DFT results

copper zinc tin sulfide (Cu2ZnSnS4) in I-42m, #121 / r²SCANh / mean atomic volume 19.8 Å³ per atom; vs experimental value: Cu2ZnSnS4 (I-4): volume 20.02 Å³/atom (293 K, diffraction)
EuIn5Ru in P4/mmm, #123 / r2SCAN / mean atomic volume 23.6 Å³ per atom
C5Nb4Ta in R-3m, #166 / r2SCAN / mean atomic volume 11.2 Å³ per atom
CoGeSm in Pnma, #62 / r2SCAN / mean atomic volume 18.5 Å³ per atom
Sr2CoMoO6 in C2/m / r²SCAN+U / mean atomic volume 12.4 Å³ per atom
alpha-AlF3 in R-3c, no spin / r2SCAN / mean atomic volume 10.8 Å³ per atom; vs experimental value: AlF3 (R-3c): volume 10.90 Å³/atom (diffraction)
AcNb4O6 in P4/mmm, #123 / r2SCAN / mean atomic volume 12.9 Å³ per atom
1T-vanadium ditelluride / vdW-DF-cx / mean atomic volume 24.1 Å³ per atom; vs experimental value: VTe2 (C2/m): volume 24.47 Å³/atom (diffraction)
Pb2SnO4 in Pbam / r2SCAN / mean atomic volume 17.6 Å³ per atom
MgPdF6 in R-3 / r²SCAN+rVV10 / mean atomic volume 11.6 Å³ per atom; vs experimental value: volume 12.06 Å³/atom (diffraction)
Ba2Ca3Mg2 in Cmmm / r²SCAN+rVV10 / mean atomic volume 42.0 Å³ per atom
AlHoNi in P-62m, #189 / r2SCAN / mean atomic volume 17.6 Å³ per atom